DFT results

Calculations on the (20-21) surface of NiAs-type TiAs [P63/mmc] with r²SCAN+rVV10 yield a work function φ of 3.92 eV.
With r2SCAN, we obtain for the (001) facet of tetragonal Au2 Ni4 Si7 [P-4m2, tetragonal] (non-spin-polarized) a work function φ of 4.90 eV.
Calculations on Cu2MgO2 [I41/amd] with derived from VASP (r²SCAN) and from the RPA on formation and cohesion (on r²SCAN's orbitals) yield an absolute deviation of the functional's formation energy E_f from the RPA value of 0.06 eV per atom.
With PBEsol, we obtain for TaCo3 [R-3m] an incompressibility of 276 GPa.
With r2SCAN, we obtain for orthorhombic Ge1 Rh1 Y1 [Pnma, orthorhombic] a G of 61 GPa and a Young's modulus of 157 GPa.
With G0W0@r²SCAN, with r²SCAN's spin-orbit correction, we obtain for cubic Rh1 Sc1 Te1 [F-43m, cubic] (light: 520, lifetime: 1, gap: G0W0, bands: semilocal) a theoretical bandgap of the PV cell absorber of 0.71 eV.
With GW (G0W0@HSE06), we obtain for orthorhombic Ba2 H6 Pt1 [Cmce, orthorhombic] a theoretical band gap of 3.32 eV.
Calculations on monoclinic La1 Mn1 O6 Sb1 Sr1 [Pc, monoclinic] with r2SCAN yield a G of 64 GPa and a Young's modulus of 166 GPa.
With r2SCAN, we obtain for the (110) facet of cubic Al8 As7 Sb1 [F-43m, cubic] a γ_surf of 0.80 J/m2.
Calculations on triclinic Al2 Ga4 O9 [P-1, triclinic] with r2SCAN yield a formation energy of -2.49 eV per atom.
With r²SCAN+U, we obtain for orthorhombic Co2 F2 O3 Te1 [Pnma, orthorhombic] a max. AM spin splitting of 0.15 eV, an avg. altermagnetic splitting ΔE_avg of 0.020 eV and an E(lowest non-altermagnetic order) − E(lowest altermagnetic order) of 0.3 meV per magnetic atom.
With r2SCAN, we obtain for OsSbTe [P21/c] a formation energy of -0.13 eV per atom.
When Yb2S3 (R-3c) is measured, the volume is 23.80 Å³/atom (293 K, diffraction). Calculations on bixbyite-type Yb2S3 with r2SCAN yield a mean atomic volume of 24.7 Å³/atom.
With r2SCAN, we obtain for Rb2NaAsF6 [Fm-3m] a net magnetization of 0.00 μ_B/atom.
With r2SCAN, we obtain for InMo3Se3 [P63/m] an incompressibility of 40 GPa.
Calculations on the (331) surface of MgRh2Sb [Fm-3m] with r2SCAN yield a work function φ of 3.99 eV.
With r²SCAN+rVV10, we obtain for RuSbS [P21/c] an energy released on O2 uptake of 4.16 eV per molecule and a first-step gravimetric O2 capacity of 12.6 %.
Calculations on Sc2NS [P63/mmc] with the RPA on formation and cohesion (on r²SCAN's orbitals) yield an atomisation energy per atom within the random phase approximation (RPA) of 5.88 eV per atom and a random-phase-approximation (RPA) formation energy of -2.04 eV per atom.
Calculations on hexagonal Ca2 Pt6 Si3 [P-62m, hexagonal] with r2SCAN yield a shear strain corresponding to the ideal shear strength of 22 % and an ideal strength τ_max for (001)[100] shear of 6.54 GPa.
With PBEsol+DMFT at 600 K with a fixed double counting, we obtain for Lu2Co3Al [R-3m] a proportion of states on the magnetic ions at the poorer edge of the DMFT band gap, defined as 0 if the gap is absent or set by a broad band of 0.00 %.
With r²SCAN0, we obtain for tetragonal Bi2 O1 Sr4 [I4mm, tetragonal] a net magnetization of 0.00 μ_B/atom.
Calculations on cubic Ac1 Al1 O3 [Pm-3m, cubic] with HSEsol yield a theoretical min. direct gap of 5.50 eV and a D_calc of 8.97 g/cm³.
With r²SCAN+U, we obtain for tetragonal Fe2 O6 W1 [P4_2/mnm, tetragonal] a D_calc of 6.73 g/cm³ and a ΔE vs. competing phases of 13 meV per atom.
Calculations on hexagonal As2 Ca1 Ho1 Ni2 [P6_3/mmc, hexagonal] with r2SCAN yield a mean atomic volume of 18.5 Å³/atom.